RuPt3Cu2Al2 (Fmmm) by DFT-PBEsol → N(E) within ~0.4 eV of EF 0.470 states/eV per atom
ordered In₀.₄Al₀.₆P₀.₆Sb₀.₄ (R3m), (112̄0) facet, 4.2 Å thick film by DFT-PBEsol → surface energy 0.48 J/m²
Li2Ta2Se3S (P3m1), P substituting for Se (site 3 of 3), 1 in 12 by hybrid DFT (HSE06) (remark: doubtful: the cell isn't fully relaxed) → ΔE_sub 0.88 eV
tetragonal Fe₂B by DFT-PBEsol → volume per atom 8.6 A^3/atom; vs measured: volume = 9.24 Å³/atom (diffraction)
M-YTaO₄, (110) facet, 9.5 Å thick film by OFR2 → IP 5.13 eV
Zn2SnSe4 (P-42m) by DFT-PBEsol → strong-absorption onset (α = 10 μm⁻¹) 1.812 eV, power reflection coefficient at 589 nm 29.88 %, n(589 nm) 3.248, extinction coefficient k at 589 nm 0.693, n(193 nm) 1.915, extinction coefficient k at 193 nm 2.341
TaPd6Cu5, (010) film, about 12 Å thick ({110} on the underlying tetragonal axes), with Au for the outermost Cu by HISS → N(E) within ~0.2 eV of EF 0.215 states/eV per atom
CeTiGe (P4/nmm), (100) facet, 10.0 Å thick film by DFT-PBEsol → surface energy 1.57 J/m²
2H-TaSe2 (P63/mmc), Sb substituting for Se, 1 in 16 by r2SCAN+rVV10 (remark: doubtful: the cells may differ in a second way, such as a distortion that only some of them made, so their differences needn't come from the stated change) → N(E) within ~0.4 eV of EF 0.616 states/eV per atom
Ta₅GaSi₂ (Fmmm), Cd(Ga) center, 1 out of 4 by r2SCAN+SOC → N(E) within ~0.4 eV of EF 0.259 states/eV per atom
CaRuFeSi₂ (I4̄m2), Os(Fe) center, 1 out of 5 by MACE-MPA-0 (machine-learned potential) → ΔE_sub -0.19 eV
ordered Mg₀.₂Cd₀.₈Se (I4̄), (100) facet, 14.4 Å thick film by DFT (LDA) → EA 5.22 eV
LiO (Pnma), (001) facet, 12.3 Å thick film by DFT (r2SCAN) → EA 2.05 eV
Zr₃IrN (Cmcm), neutral Bᵢ center, cell size N_atoms = 30 by hybrid DFT (HSE06) → N(E) within ~0.4 eV of EF 0.401 states/eV per atom
Sr8Ag (I4/mmm), (100) surface, 20.5 Å film by optB88-vdW → N(E) within ~0.2 eV of EF 1.174 states/eV per atom
Sn₃AsTe₂ (C2/m), (001) facet, 13.1 Å thick film by HISS+SOC (remark: doubtful: it includes the strain energy of another functional's geometry) → surface energy 0.15 J/m²
Cs₂RuCl₂Br₄ (I4/mmm), neutral V(Cl) center, 36-atom simulation cell, with respect to the elemental phases by r2SCAN+rVV10 → defect formation energy 2.20 eV
RaBiO₂I (Cmcm) by HLE16 → harmonic average of the effective mass of holes over crystal directions 4.085 m_e
MgCd₂Zn₄S₇ (Cm), As(S) center (site 6 of 7), 1 out of 14 by r2SCAN+D3(BJ)-ATM → ΔE_sub 2.95 eV
WMoSSe3, neutral Se vacancy (site 1 of 3) in a sheet, 36-atom cell by hybrid DFT (HSE06) (remark: doubtful) → IP 5.91 eV
MgNb4O10 (P1), Zr substituting for Nb (site 4 of 4), 1 in 8 by TPSS (remark: doubtful: it includes the strain energy of another functional's geometry) → ΔE_sub -2.23 eV
MoPd₂ (I4/mmm), neutral Oᵢ center, cell size N_atoms = 27 by LDA+U → N(E) within ~0.4 eV of EF 0.782 states/eV per atom
Al3P2Sb (Imm2), (010) surface, 12.1 Å film by mTASK → theoretical electronic band gap 1.09 eV
La₂Pd₂Ge (P4/mbm), (101) facet, 10.6 Å thick film by hybrid DFT (HSE06) → theoretical electronic band gap 0.00 eV
Ba₃WO₆ (C2/m), (010) facet, 12.1 Å thick film by MS-PBEl (remark: doubtful: it includes the strain energy of another functional's geometry) → surface energy 0.52 J/m²
NbSe₂ (P6̄m2) by OFR2 → N(E) within ~0.4 eV of EF 0.759 states/eV per atom
Mo₆PtAg (Pm3̄) by DFT (r2SCAN) → N(E) within ~0.4 eV of EF 0.892 states/eV per atom
MgPtPdAu (Pmmm), Cd(Mg) center, 1 out of 8 by SOGGA11 → N(E) within ~0.4 eV of EF 0.598 states/eV per atom
V₅MoFe₂ (I4/mmm), Co(Fe) center, 25% Co substitution by DFT (r2SCAN) (remark: doubtful: the cells may be in different spin or electronic states, so their differences needn't come from the stated change) → average of the 8 shortest interatomic distances from the doping site 2.568 Å
ordered In₀.₅Al₀.₅S (Ima2), (010) facet, 4.5 Å thick film by DFT-PBEsol → IP 5.36 eV
PbCdI₄ (C2/m), free-standing 2D crystal, layer count 2 by rVV10 → IP 6.20 eV
PdPtNi₂GeTi (P4mm) by optPBE-vdW (remark: doubtful: it includes the strain energy of another functional's geometry) → energy of mixing ΔE_mix (reference states: Pd₂Ni₂GeTi and Pt₂Ni₂GeTi, both in space group P4mm) 24.47 meV/atom